DFT results

Ga2HfI6 (P2_1/c) by HSE => calculated bandgap energy 2.35 eV
BaCa2Te3 (I4/mmm) by HSE => calculated bandgap energy 2.20 eV
YIr3 (R-3m) by r²SCAN => calculated bandgap energy 0.00 eV [experimental value: band gap = 0 eV (a metal, no gap)]
La3Nb2N6 (I4/mmm) by r²SCAN => calculated bandgap energy 0.00 eV
Rh7Ga8H (P4mm), spin-paired calculation by r²SCAN => calculated bandgap energy 0.00 eV
PbSn2S6 (P-31m) by HSE => calculated bandgap energy 1.31 eV
Na2BeH4 (P2_1/m) by HSE => calculated bandgap energy 5.72 eV
HgVO3 (P-1) by HSE => calculated bandgap energy 2.74 eV
spinel CdSc2Se4 by HSE06+D3 => calculated bandgap energy 1.31 eV
BaV2O6 (P-31m) by HSE => calculated bandgap energy 2.89 eV
RbLiF2 (C2/c) by DD-r2SCANH with spin-orbit coupling => calculated bandgap energy 12.37 eV
rhombohedral Al4C3 by DD-RSH-CAM => calculated bandgap energy 2.32 eV [experimental value: band gap = 3.0 eV (approximate value)]
Rh6BeSn5B (P-62m) by r²SCAN => calculated bandgap energy 0.00 eV
SrHgP2S6 (P312) by HSE => calculated bandgap energy 2.43 eV
K2Sn2O3 (I213) by HSE => calculated bandgap energy 1.75 eV
antifluorite K2Se by r2SCAN+rVV10 => calculated bandgap energy 2.49 eV
HfN (P63/mmc) by GGA-PBEsol => calculated bandgap energy 0.00 eV [experimental value: HfN (Fm-3m): band gap = 0 eV (a metal, no gap)]
Gd3Sc3IrPd2 (P-62m) by r²SCAN => calculated bandgap energy 0.00 eV
ZnTiN2 (P3m1) by HSE06+D3 => calculated bandgap energy 2.19 eV
B20 PdGa by r²SCAN => calculated bandgap energy 0.00 eV
KInO2 (R-3m) by optB86b-vdW => calculated bandgap energy 2.25 eV
α-Li2O by HSE => calculated bandgap energy 6.65 eV [experimental value: band gap = 8.0 eV (single crystal)]
scheelite-type KTcO4 (I41/a) by HSE => calculated bandgap energy 4.77 eV
Ruddlesden-Popper Sr2TiO4 (I4/mmm) by an optimally tuned hybrid with spin-orbit coupling => calculated bandgap energy 4.04 eV [experimental value: band gap = 3.52 eV (powder, 295 K, diffuse reflectance)]